According to PBE, c-boron nitride (remark: without LO-TO splitting) has a highest zone-center phonon of 1064 cm⁻¹. In experiments on BN (F-43m), the highest zone-centre phonon is 1056 cm⁻¹ (zinc blende (cubic), Raman scattering).
According to MEAM (force field), B2 PdCu (Pm-3m) (-1% uniaxial strain along [110]) (remark: without LO-TO splitting) has a highest zone-center phonon of 179 cm⁻¹.
At the rev-vdW-DF2 level, beta′-AuZn (under 20 GPa) (remark: without LO-TO splitting) shows a highest zone-center phonon of 187 cm⁻¹.
At the PET-OMAD-S (machine-learned potential) level, PbFCl-type BaFCl (under 3 GPa) (remark: without LO-TO splitting) shows a highest zone-center phonon of 296 cm⁻¹.
At the r2SCAN level, LaRhGa3 (I4mm) (remark: without LO-TO splitting) shows a highest zone-center phonon of 229 cm⁻¹.
At the PET-OMat-S (machine-learned potential) level, ScPt2In (Fm-3m) (remark: without LO-TO splitting) shows a highest zone-center phonon of 204 cm⁻¹.
At the WC level, AlB2-type magnesium diboride (under 5 GPa) (remark: without LO-TO splitting) shows a highest zone-center phonon of 692 cm⁻¹.
At the PBEsol level, HfMoN2 (P-6m2) (remark: without LO-TO splitting) shows a highest zone-center phonon of 527 cm⁻¹.
According to PBE, ZrNiGe half-Heusler (remark: without LO-TO splitting) has a highest zone-center phonon of 243 cm⁻¹.
According to PBEsol, rock-salt PbSe (Fm-3m) (+2.4% uniaxial strain along [001]) (remark: without LO-TO splitting) has a highest zone-center phonon of 53 cm⁻¹. Experiment gives unstrained PbSe (NaCl type, Fm-3m) a zone-centre TO phonon of 44 cm⁻¹ (77 K).
At the r2SCAN level, TiAgGa2 (I-4m2) (remark: without LO-TO splitting) shows a highest zone-center phonon of 243 cm⁻¹.
At the PBEsol level, GaBP2 (R3m) (remark: without LO-TO splitting) shows a highest zone-center phonon of 723 cm⁻¹.
According to PBEsol, calcite-type scandium borate (remark: without LO-TO splitting) has a highest zone-center phonon of 1216 cm⁻¹.
At the PET-OMAD-S (machine-learned potential) level, CdZn2Se2Te (P3m1) (remark: without LO-TO splitting) shows a highest zone-center phonon of 223 cm⁻¹.
According to PBEsol, Ta2Be (I4/mcm) (remark: without LO-TO splitting) has a highest zone-center phonon of 584 cm⁻¹.
According to PBEsol, NaHF2 (R-3m) (at 4 GPa) (remark: without LO-TO splitting) has a highest zone-center phonon of 1842 cm⁻¹. Experiment gives NaHF2 (R-3m) at ambient pressure a highest zone-centre phonon of 1500 cm⁻¹ (A2u, HF2 asymmetric stretch, broad band, vibrational and neutron spectroscopy).
At the PBEsol level, LiI (P63mc) (+3% shear strain between [11-20] and [0001]) (remark: without LO-TO splitting) shows a highest zone-center phonon of 309 cm⁻¹. Experimentally, LiI (Fm-3m) has a highest zone-centre phonon of 144 cm⁻¹ (film, far-infrared transmission).
According to PET-OMAD-S (machine-learned potential), antiperovskite Ca3NGe (remark: without LO-TO splitting) has a highest zone-center phonon of 345 cm⁻¹.
According to PBEsol, fluorite-type lanthanum dihydride (+1% biaxial strain in (001), no Poisson relaxation) (remark: without LO-TO splitting) has a highest zone-center phonon of 942 cm⁻¹.
At the PBEsol level, vacancy-ordered double perovskite cesium hexachlorostannate(IV) (remark: without LO-TO splitting) shows a highest zone-center phonon of 293 cm⁻¹. As measured, it has a highest zone-centre phonon of 308 cm⁻¹ (vacancy-ordered double perovskite, powder, Raman spectroscopy).
According to PET-OMAD-S (machine-learned potential), Sc3BPb (Pm-3m) (remark: without LO-TO splitting) has a highest zone-center phonon of 473 cm⁻¹.
At the PET-OMAD-S (machine-learned potential) level, TiTaNbC3 (I4mm) (remark: without LO-TO splitting) shows a highest zone-center phonon of 693 cm⁻¹.
According to PBEsol, ordered Ga0.5Al0.5P (R3m) (remark: without LO-TO splitting) has a highest zone-center phonon of 437 cm⁻¹.
At the PBEsol level, zinc(II) oxide (remark: without LO-TO splitting) shows a highest zone-center phonon of 535 cm⁻¹. When it is measured, the highest zone-centre phonon is 551.7 cm⁻¹ (single crystal, 10 K, inelastic neutron scattering).
According to PBEsol, BeZnSeTe (P3m1) (-0.75% biaxial strain in the (0001) plane) (remark: without LO-TO splitting) has a highest zone-center phonon of 515 cm⁻¹.
At the PBEsol level, CaZn5 (P6/mmm) (remark: without LO-TO splitting) shows a highest zone-center phonon of 240 cm⁻¹.
At the PET-OMAD-S (machine-learned potential) level, L21 NbRu2Al (under 12 GPa) (remark: without LO-TO splitting) shows a highest zone-center phonon of 332 cm⁻¹.
At the PBEsol level, Ca3BN3 (P4/mmm) (remark: without LO-TO splitting) shows a highest zone-center phonon of 1699 cm⁻¹.
According to PBEsol, Sc2GaN3 (I4/mmm) (remark: without LO-TO splitting) has a highest zone-center phonon of 648 cm⁻¹.
According to LDA, Mg2Sb (Fm-3m) (remark: without LO-TO splitting) has a highest zone-center phonon of 190 cm⁻¹.
At the rev-vdW-DF2 level, ordered InSe0.5S0.5 (R3m) (remark: without LO-TO splitting) shows a highest zone-center phonon of 259 cm⁻¹.
At the PBEsol level, WVC2 (P-4m2) (remark: without LO-TO splitting) shows a highest zone-center phonon of 716 cm⁻¹.